Calculated properties

Task: estimate the r2SCAN result for GaAlO2 in R-3m (+1.2% uniaxial strain along [1-100]).
Answer: volume 10 Å³ per atom

Q: What does PBEsol give for KScIn2I5Cl in P1?
A: The static permittivity is 12.

Q: What does PET-OMAD-S (machine-learned potential) give for rock-salt stannous selenide (+2.4% uniaxial strain along [110], other dimensions held) (remark: without LO-TO splitting)?
A: The top optical phonon is 22 cm⁻¹.

Task: estimate the PBEsol result for SnHgS2 in R-3m.
Answer: lowest optical phonon at the zone centre (negative if imaginary) 20.91 cm⁻¹

Q: What does optB86b-vdW give for AuPbCl3 in Pm?
A: The volume is 30 Å³ per atom.

Q: What does OFR2 give for BaPdO3 in Pm-3m?
A: The volume is 13 Å³ per atom.

Task: estimate the HSE12s result for BaTeS2 in P4mm.
Answer: density of states within about 0.4 eV of the Fermi level 0.084 states/eV per atom and highest zone-centre vibration of the computed cell 269.2 cm⁻¹

Task: estimate the PBEsol result for Sr2Ge4Te5S in C2/m.
Answer: energy of formation -0.6 eV per atom

When TiS3 (P21/m) is measured, the volume is 18.12 Å³/atom (293 K, diffraction).
Q: What does r2SCAN+D3(BJ) give for titanium trisulphide in P21/m?
A: The volume is 18 Å³ per atom.

Q: What does r2SCAN give for Ti3S4Se2 in P3m1 (on the lattice of Ge3S4Se2)?
A: The density of states within about 0.2 eV of the Fermi level is 0.169 states/eV per atom.

Task: estimate the r2SCAN result for LaAuSi2 in R-3m (on the lattice of LaRhSi2).
Answer: resistivity from phonons at 300 K (in the basal plane) 28.63 μΩ cm, resistivity from phonons at 300 K (along c) 42.03 μΩ cm, electron-phonon coupling constant λ 0.190 and electrons' mean free path at 300 K 19.43 nm

Task: estimate the LDA result for HgBe3S3Se in R3m.
Answer: volume 17 Å³ per atom

Task: estimate the HSE06 result for Rb2TlInTe2 in Pm.
Answer: volume 43 Å³ per atom

Task: estimate the r2SCAN result for In4NP2As in Amm2.
Answer: energy of formation -0.2 eV per atom

Q: What does PBEsol give for Sc2Co3Ga in R-3m?
A: The volume is 14 Å³ per atom.

Task: estimate the PBEsol result for W3MoGeSi7 in P4mm.
Answer: volume 14 Å³ per atom